Simulation summary

Compound	Space group	System	Functional	Average volume per atom [Å^3/atom]	measured
α-Ti	P63/mmc	-	EAM (force field)	17.9	volume = 17.66 Å³/atom (diffraction)
trigonal Zr2TiMo3N6	P312, #149	-	r2SCAN+SOC	10.7	-
trigonal BaInGeH	P3m1, #156	-	DFT (r2SCAN)	23.9	-
hexagonal AlNi2Cu3	P6/mmm, #191	-	DFT (PBEsol)	12.4	-
cubic VMnIn2	F-43m, #216	-	hybrid DFT (HSE06)	21.0	-
tetragonal Pb4SnTe5	I4/mmm, #139	-	GFN1-xTB (tight binding)	29.2	-
rutile vanadium dioxide	-	+2% uniaxial strain parallel to [110]	HSE12s	9.8	unstrained VO2 (P42/mnm): volume = 9.77 Å³/atom (diffraction)
tetragonal HfTa2NbC4	P4/mmm, #123	-	mBEEF	11.2	-